compound & symmetry & system & theory & atomic volume [Å³ per atom] & experiment \\
\hline
intermetallic InScBi & P4/nmm & - & r²SCAN & 27 & - \\
Cr$_4$Co$_2$CAs & P$\bar{3}$m1 & - & HSE & 11 & - \\
Ba$_2$AsVN$_4$ & P4mm & - & SevenNet-l3i5 (machine-learned potential) & 16 & - \\
chromium aluminum nitride (Cr$_4$AlN$_3$) & P6$_3$/mmc & - & GGA-PBEsol & 10 & - \\
TiGeO$_4$ & I$\bar{4}$ & - & GGA-PBEsol & 21 & - \\
lithium aluminium oxide & P6$_3$/mmc & - & PET-MAD-S 1.6+D3(BJ) (machine-learned potential) & 10 & LiAlO2 (P41212): volume = 10.43 Å³/atom (345 K, diffraction) \\
Mg5Y & Cmmm & - & GGA-PBEsol & 24 & - \\
calcium iridium rhodium oxide (CaIrRhO$_6$) & P$\bar{3}$1m & - & GGA-PBEsol & 13 & - \\
sodium gallium chromium oxide (NaGaCr$_2$O$_8$) & C2/m & biaxially strained by +1.2% in the (100) plane & PET-MAD-S 1.6+D3(BJ) (machine-learned potential) & 13 & - \\
HfPd3Si5 & Imm2 & - & GGA-PBEsol & 17 & - \\
intermetallic HfRh & P4/mmm & - & GGA-PBEsol & 17 & HfRh (Pm-3m): volume = 16.80 Å³/atom (diffraction) \\
intermetallic Ni$_2$CuAl & P4/mmm & - & SCAN+rVV10 & 11 & - \\
NiCuGaAl & F-43m & - & SCAN & 12 & - \\
cobalt platinum germanide (CoPt$_7$Ge$_4$) & Pm & - & GGA-PBEsol & 15 & - \\
lanthanum gold germanide (LaAu$_4$Ge$_3$) & P4/mmm & - & r²SCAN & 20 & - \\
intermetallic Mo$_3$Pt$_2$Cu$_3$ & R32 & - & r²SCAN & 14 & - \\
intermetallic HfNb$_4$ & C2/m & - & PET-OMAD-S (machine-learned potential) & 18 & - \\
intermetallic Ni$_3$Au$_6$Sn$_2$Bi & P3m1 & - & HSE03 & 18 & - \\
strontium palladium telluride (SrPdTe) & I4$_1$md & - & vdW-DF2 & 30 & - \\
AlBSb$_2$ & R3m & - & r²SCAN & 24 & - \\
intermetallic Ag$_2$CuAu$_2$ & I4mm & - & r2SCAN+rVV10 & 16 & - \\
tantalum vanadium carbide (Ta$_3$VC$_4$) & Pm$\bar{3}$m & +1.6% uniaxial deformation along [001] & r²SCAN & 11 & - \\
La2SnBr2 & R-3m & - & r2SCAN+D3(BJ) & 36 & - \\
intermetallic MgAu$_2$Ga & Fm$\bar{3}$m & biaxially strained by +2.4% in the (001) plane & GGA-PBEsol & 17 & unstrained MgAu2Ga (P63/mmc): volume = 17.91 Å³/atom (297 K, diffraction) \\
platinum zinc germanide (Pt$_2$ZnGe$_2$) & P$\bar{3}$m1 & P = 4 GPa & r²SCAN & 16 & - \\
intermetallic Ru$_4$RhNi & P3m1 & - & r2SCAN+rVV10 & 13 & - \\
Hf6Zn4InPb & I4/mmm & - & r²SCAN & 19 & - \\
Cu$_2$In$_2$S$_3$Te & C2 & P = 3 GPa & MACE-MPA-0+D3(BJ) (machine-learned potential) & 22 & - \\
Sr$_4$OSe$_3$ & P4/mmm & - & SevenNet-0 (machine-learned potential) & 28 & - \\
CoPd5 & P-6m2 & -0.8% biaxial strain in the (0001) plane & EAM (force field) & 14 & - \\
intermetallic FeZn$_5$Cd & Ama2 & - & SevenNet-l3i5 (machine-learned potential) & 16 & - \\
Ir7Al & I4/mmm & - & GGA-PBEsol & 14 & - \\